Computed values

platinum(IV) sulfide, atomically thin sheet; HSE06 hybrid DFT; electron affinity χ: 4.4 eV
Ti7IrSi8 [Pm]; MACE-MPA-0 (machine-learned potential); VRH shear modulus G: 73.31 GPa; Young's modulus (Voigt–Reuss–Hill average): 188.3 GPa; Poisson's ratio (Voigt–Reuss–Hill average): 0.284; vL (polycrystal): 6.724 km/s; polycrystalline transverse sound velocity: 3.691 km/s; θD from elastic constants: 502.3 K
ordered PbS0.5Se0.5, atomically thin sheet, -1% in-plane uniaxial strain perpendicular to the shortest lattice vector; DFT (PBE) (remark: doubtful); ionisation energy: 4.4 eV
AlB2-type yttrium diboride; rev-vdW-DF2; volume: 12 Å³/atom; vs expt.: volume 11.98 Å³/atom (diffraction)
MoReS2Se2 [P3m1]; PET-OMat-S (machine-learned potential) (remark: doubtful: it includes the strain energy of another functional's geometry); enthalpy of formation: -0.5 eV atom⁻¹
matlockite-type BaFI, uniaxial strain ε = +0.8% along [100]; CHGNet 0.3.0 (machine-learned potential); strain energy Es: 0.160 meV atom⁻¹; uniaxial tensile stress (negative in compression): 0.209 GPa
L10 AuCu [P4/mmm]; DFT-LDA; ρλ along the c-axis: 9.231 10⁻¹⁶ Ω m²
Cd5Se2Te3 [I-4m2]; DFT (PBE); theoretical min. direct gap: 0.531 eV
wurtzite MgO [P63mc]; PET-MAD-S 1.6 (machine-learned potential); volume: 12 Å³/atom; vs expt.: MgO (Fm-3m): volume 9.31 Å³/atom (296 K, diffraction)
Al5NP2As2 [R3m]; PET-MAD-S 1.6 (machine-learned potential) (remark: without LO-TO splitting); highest optical phonon frequency at Γ: 713 cm^-1
Al3SbAs2 [P3m1], -4.5% biaxial strain parallel to (0001); B3PW91; theoretical band-gap energy: 1.2 eV
SrAg2Hg [Cmcm], under uniaxial strain of +3.6% in the [001] direction, other dimensions fixed; DFT (PBE) (remark: doubtful); strain energy Es: 5.643 meV atom⁻¹
cuprous aluminate [I-42d]; DFT (PBE); enthalpy of formation: -1.8 eV atom⁻¹
hexagonal close-packed lutetium, under uniaxial strain of -2.25% in the [0001] direction, other dimensions fixed; PET-OMAD-S (machine-learned potential); lowest zone-center optical phonon frequency (negative if imaginary): 68.01 cm^-1
InBSb2 [P-4m2], -1.5% uniaxial strain along [001]; DFT (PBEsol); strain energy Es: 1.408 meV atom⁻¹; uniaxial tensile stress (negative in compression): -1.137 GPa
Fe4Co3Ni [I4/mmm]; PET-OMat-S (machine-learned potential); VRH shear modulus G: 43.95 GPa; Young's modulus (Voigt–Reuss–Hill average): 121.3 GPa; second-order elastic constant C11: 280.8 GPa; second-order elastic constant C12: 56.10 GPa; second-order elastic constant C13: 165.1 GPa; second-order elastic constant C33: 175.4 GPa
rutile SnO2 [P42/mnm]; HSE06 hybrid DFT; theoretical min. direct gap: 2.341 eV; vs expt.: band gap 3.7 eV (rutile)
Sr2SnTiO6 [Fm-3m], 5 GPa; DFT (PBEsol) (remark: doubtful); average electron effective mass: 2.96 m0
beta-yttrium pyrosilicate, uniaxial strain ε = +2% along [001]; PET-OMat-S (machine-learned potential); volume: 13 Å³/atom; vs expt.: unstrained Y2Si2O7 (C2/m): volume 12.92 Å³/atom (280 K, diffraction)
IrPdGe [P4/nmm]; PET-OMAD-S (machine-learned potential) (remark: without LO-TO splitting); highest optical phonon frequency at Γ: 286 cm^-1
body-centered cubic nickel; PET-OMat-S (machine-learned potential); total energy with respect to the face-centered cubic phase: 90.23 meV atom⁻¹
rock-salt ScAs [Fm-3m]; PW91; volume: 21 Å³/atom; vs expt.: volume 20.39 Å³/atom (diffraction)
ruthenium(VIII) oxide [C2/c], +1.5% biaxial strain parallel to (100); PET-MAD-S 1.6+D3(BJ) (machine-learned potential); volume: 15 Å³/atom
TiGeO4 [Cmmm], 5 GPa; DFT (PBEsol) (remark: without LO-TO splitting); highest optical phonon frequency at Γ: 825 cm^-1
ordered PbSe0.5Te0.5 [P4mm], under uniaxial strain of +1% in the [001] direction, other dimensions fixed; DFT-LDA; strain energy Es: 0.784 meV atom⁻¹; uniaxial tensile stress (negative in compression): 0.813 GPa
Ba2HfNbO6 [P4/mmm]; DFT (PBEsol); volume: 14 Å³/atom
Sc4InBN6 [P3m1]; DFT (PBEsol); average electron effective mass: 0.34 m0
K2PbSnBr6 [P4/mmm]; HSE06@PBE; theoretical min. direct gap: 1.616 eV
Ti2MoAlC2 [P63mc], at 5 GPa; DFT (PBE); theoretical band-gap energy: 0.0 eV
hcp Li [P63/mmc], +2% uniaxial strain along [11-20], other dimensions held; PET-MAD-S 1.6 (machine-learned potential); strain energy Es: 0.621 meV atom⁻¹; uniaxial tensile stress (negative in compression): 0.437 GPa
Ni2Cu [I4/mmm], -1% biaxial strain in the (001) plane; MEAM (force field); strain energy Es: 1.458 meV atom⁻¹; average in-plane stress (σxx + σyy)/2 (tensile > 0): -2.127 GPa
cubic perovskite cesium lead trifluoride, -1% biaxial strain parallel to (001); r2SCAN meta-GGA; strain energy Es: 2.130 meV atom⁻¹; average in-plane stress (σxx + σyy)/2 (tensile > 0): -1.262 GPa